Calculated properties

crystal, space group, case, method, remark, result, measured
wurtzite magnesium selenide, "P63mc, no. 186", "tellurium replacing selenium (TeSe), 1 out of 18", WC, doubtful: it includes the strain energy of another functional's geometry, substitution energy E_sub 0.96 eV, -
Ge4HfNi6, "P-6m2, no. 187", "neutral nickel vacancy (VNi) (11-fold site), 33-site supercell", r2SCAN, -, average outward breathing displacement of the defect's nearest neighbours -0.023 Å; largest displacement magnitude among host-lattice atoms 0.183 Å, -
BiCa2Sb(11-20) slab, "R3m, no. 160", t_film = 7.3 Å, r2SCAN+SOC, doubtful: it includes the strain energy of another functional's geometry, surface formation energy 0.73 J/m^2, -
FLaO4Te, "C2/m, no. 12", -, PBEsol, -, formation energy from the elements -2.12 eV/atom, -
Ni2Pd2Zn3, "R-3m, no. 166", -, r2SCAN, -, density of states within about 0.2 eV of the Fermi energy 0.483 states/eV per atom, -
Sr2Ag2NiO2Se2, I4/mmm, "(100) surface, 7.9 Å film", HISS, -, magnetization M 0.11 μ_B/atom, -
InMg2Pd9, "P4/mmm, no. 123", "neutral indium-on-palladium antisite defect (InPd) (site 4 of 4), 24-site supercell", HSE06, -, density of states within about 0.4 eV of the Fermi energy 0.495 states/eV per atom, -
Ga5RuU, "P4/mmm, no. 123", -, TM, not the ground state, density of states within about 0.4 eV of the Fermi energy 0.796 states/eV per atom; spin polarization near the Fermi level 21.82 %; highest spin magnetic moment among all atomic sites 1.698 μB, -
Au2BiCu2Sn3, "P3m1, no. 156", -, HSE06, doubtful: it includes the strain energy of another functional's geometry, formation energy from the elements -0.05 eV/atom, -
AgAu3Sc2(110) slab, "P4mm, no. 99", t_film = 12.4 Å, HSE06, -, density of states within about 0.2 eV of the Fermi energy 0.463 states/eV per atom, -
inverse Heusler CoFe2Ge(110) slab, -, t_film = 6.0 Å, r2SCAN, -, magnetization M 1.73 μ_B/atom, -
Ti3Se4, P63/m, -, PBEsol+DMFT, -, largest persistent d-electron local moment in the paramagnet 0.199 μB; maximum equal-time d-shell moment 1.601 μB, -
AlO4W, "C2/m, no. 12", "molybdenum replacing aluminum (MoAl), 1 out of 8", HSE06, -, cell spin magnetic moment 3 μB; highest spin magnetic moment among all atomic sites 1.816 μB, -
Cu3Pt(0001) slab, "P63/mmc, no. 194", t_film = 4.2 Å, BLYP, doubtful: it includes the strain energy of another functional's geometry, surface formation energy 1.09 J/m^2, -
Sc4Sn3, I-43d, -, LDA, "doubtful: the average over energy may be far from the value at the Fermi level itself, and can even change the other way", density of states within about 0.4 eV of the Fermi energy 0.694 states/eV per atom, -
LaCuO3, Imma, "Pd substituting for Cu, 1 in 8", r2SCAN+rVV10, -, substitution energy E_sub 0.43 eV, -
Ga3Al2N2Sb3, Cm, -, vdW-DF3-opt2, -, theoretical E_g 0.00 eV, -
manganese monotelluride, "I-4m2, no. 119", "bismuth replacing tellurium (BiTe), 1 out of 16", vdW-DF-C09, doubtful, cell spin magnetic moment 0.230 μB; highest spin magnetic moment among all atomic sites 4.134 μB, -
TiAuIn2, P4/mmm, "Pb substituting for In, 1 in 16", HISS, -, density of states within about 0.4 eV of the Fermi energy 0.427 states/eV per atom, -
CuLaNiY, "Amm2, no. 38", -, HSE06, doubtful, Fermi velocity averaged over the Fermi surface 3.850 10⁵ m/s, -
Al3As4Ga4P3, "R3m, no. 160", "neutral phosphorus self-interstitial (P_{i}), 42 atoms per supercell, pure elements as reference", PET-OMat-S (machine-learned potential), -, defect formation energy 2.63 eV, -
Pd5Al2, P-1, "neutral Pd vacancy (13-fold site), 28-atom cell, Al-rich", r2SCAN, -, defect formation energy 0.70 eV, -
zirconium trisulphide, "P21/m, no. 11", "aluminum replacing sulfur (AlS) (site 2 of 3), 1 out of 36", r2SCAN+D3(BJ), -, theoretical largest energy gap near the Fermi level 0.785 eV; theoretical highest occupied to lowest unoccupied eigenvalue gap 0.000 eV, "undoped ZrS3 (P21/m): band gap = 2.0 eV (roughly, at an unstated temperature)"
Li2BF5, Fddd, "zinc substituting for boron, substituted fraction x = 1/4", PBEsol, doubtful: it relaxed to a cell whose proportions differ from the given one's by over 8%, cell spin magnetic moment 0.885 μB; highest spin magnetic moment among all atomic sites 0.152 μB, -
Au3C6KNa2, "C2/m, no. 12", -, PET-OMat-S (machine-learned potential), -, volume 21.1 A^3/atom, -
AuC2SV4, "P-6m2, no. 187", -, PBEsol, -, elastic constant C33 339.6 GPa; elastic constant C44 99.54 GPa; Hill-averaged Poisson ratio 0.295; longitudinal sound velocity v_l (polycrystalline) 6.550 km/s; polycrystalline transverse sound velocity 3.533 km/s; Debye temperature from elastic constants 520.0 K, -
Mn2AlB2 MAB phase, Cmmm, -, PBEsol+DMFT, -, largest persistent d-electron local moment in the paramagnet 0.455 μB; maximum equal-time d-shell moment 1.865 μB; quasiparticle mass renormalization 1.624, -
Al3BNP3(010) slab, "Cm, no. 8", t_film = 3.5 Å, r2SCAN, -, surface formation energy 0.45 J/m^2, -
ordered Hg0.5Zn0.5S(010) slab, "Pmc21, no. 26", t_film = 20.7 Å, HSE06, -, ionisation energy 6.30 eV, -
F6KMnRb(110) slab, "F-43m, no. 216", t_film = 8.8 Å, vdW-DF-C09, -, ionisation energy 6.69 eV, -
As2Ca2Cd, "Cmc21, no. 36", "neutral arsenic vacancy (VAs) (8-fold site), 30-site supercell", mBEEF, -, cell spin magnetic moment 1 μB; highest spin magnetic moment among all atomic sites 0.081 μB, -
PbSSeSn(10-10) slab, "R-3m, no. 166", t_film = 4.8 Å, rMS-RPBEl, doubtful: a label or description may not fit the structure that was computed, conduction band minimum below the vacuum level 3.95 eV, -